DFT results

According to B3LYP, LaBiO$_{3}$ (No. 161) has a ΔE$_{f}$ of -2.44 eV atom⁻¹.
According to r2SCAN, Sr$_{3}$Au$_{4}$Al$_{4}$ (No. 71) has a ΔE$_{f}$ of -0.68 eV atom⁻¹.
At the r2SCAN level, Ag16Hg7PdGe8S32 (P1) shows a ΔE$_{f}$ of -0.29 eV atom⁻¹.
According to r2SCAN, RbNa3Li12Si4O16 (I4/m) has a ΔE$_{f}$ of -2.51 eV atom⁻¹.
According to r2SCAN, Ti4SnSb (P-6m2) has a ΔE$_{f}$ of -0.40 eV atom⁻¹.
According to r2SCAN, Ca$_{7}$SnN$_{6}$ (No. 72) has a ΔE$_{f}$ of -0.88 eV atom⁻¹.
At the r2SCAN level, D022-TiGa$_{3}$ (spin-unpolarized) shows a ΔE$_{f}$ of -0.40 eV atom⁻¹.
According to r2SCAN+rVV10, ZnGeAsP (No. 24) has a ΔE$_{f}$ of -0.24 eV atom⁻¹.
According to r2SCAN, Y$_{4}$SnN$_{3}$ (No. 194) has a ΔE$_{f}$ of -1.65 eV atom⁻¹.
At the r2SCAN level, Sc$_{4}$AsSe$_{4}$ (No. 87) shows a ΔE$_{f}$ of -1.81 eV atom⁻¹.
At the r2SCAN level, TiIr$_{4}$ (No. 12) (spin-unpolarized) shows a ΔE$_{f}$ of -0.47 eV atom⁻¹.
At the r2SCAN+rVV10 level, MgNb2O6 (Pbcn) shows a ΔE$_{f}$ of -3.04 eV atom⁻¹. Experiment gives MgNb2O6 (Pbcn) a formation enthalpy of -2576 kJ/mol (powder, DSC heat of reaction of MgO with Nb2O5).
According to r2SCAN, CaNiSi (P21/c) has a ΔE$_{f}$ of -0.60 eV atom⁻¹.
At the r2SCAN+U+rVV10 level, CuC$_{2}$S$_{2}$O$_{6}$F$_{6}$ (No. 2) shows a ΔE$_{f}$ of -1.48 eV atom⁻¹.
At the r2SCAN+rVV10 level, BiCuP2Se6 (R-3) shows a ΔE$_{f}$ of -0.22 eV atom⁻¹.
According to HSE06, B3 BeS has a ΔE$_{f}$ of -1.20 eV atom⁻¹. Experimentally, it has a formation enthalpy of -233 kJ/mol, or -1.21 eV/atom (298 K, thermochemical tables).
According to r2SCAN, PdAl (P213) has a ΔE$_{f}$ of -0.93 eV atom⁻¹. When PdAl (phase not stated) is measured, the formation enthalpy is -185 kJ/mol.
According to r2SCAN+D4, La2ZnO4 (Pnma) has a ΔE$_{f}$ of -3.10 eV atom⁻¹.
At the HSE06 level, α-PbO2-type TiO$_{2}$ shows a ΔE$_{f}$ of -3.18 eV atom⁻¹. Experimentally, TiO2 (phase not stated) has a formation enthalpy of -944.7 kJ/mol (298 K).
According to r2SCAN, MgMnTi$_{2}$O$_{6}$ (No. 146) has a ΔE$_{f}$ of -3.05 eV atom⁻¹.
According to r2SCAN, SrLaZnRuO6 (Pc) has a ΔE$_{f}$ of -2.39 eV atom⁻¹.
At the r2SCAN level, Ag$_{2}$SiTe$_{2}$S (No. 36) shows a ΔE$_{f}$ of -0.18 eV atom⁻¹.
According to r2SCAN, Tm2Pd3In (P-3m1) has a ΔE$_{f}$ of -0.94 eV atom⁻¹.
According to r2SCAN, ScCuGe (No. 189) has a ΔE$_{f}$ of -0.71 eV atom⁻¹.
At the r2SCAN level, Sc$_{2}$Ti$_{2}$N$_{3}$ (No. 12) shows a ΔE$_{f}$ of -1.83 eV atom⁻¹.
At the r2SCAN level, Zr$_{2}$Ni$_{3}$Al$_{5}$ (No. 36) shows a ΔE$_{f}$ of -0.64 eV atom⁻¹.
At the r2SCAN+U level, Cd$_{2}$CoTeO$_{6}$ (No. 14) shows a ΔE$_{f}$ of -1.36 eV atom⁻¹.
According to r2SCAN, MgTiPt$_{2}$ (No. 225) has a ΔE$_{f}$ of -0.92 eV atom⁻¹.
According to HSE06, Sr7CdMn4Sb4O24 (P1) has a ΔE$_{f}$ of -2.16 eV atom⁻¹.
At the r2SCAN level, Ti$_{7}$Ta$_{8}$CoC$_{16}$ (No. 2) shows a ΔE$_{f}$ of -0.75 eV atom⁻¹.
At the HSE06 level, BaSrHfSnO$_{6}$ (No. 216) shows a ΔE$_{f}$ of -2.86 eV atom⁻¹.
At the r2SCAN level, CoTh$_{3}$Te$_{2}$ (No. 12) shows a ΔE$_{f}$ of -0.98 eV atom⁻¹.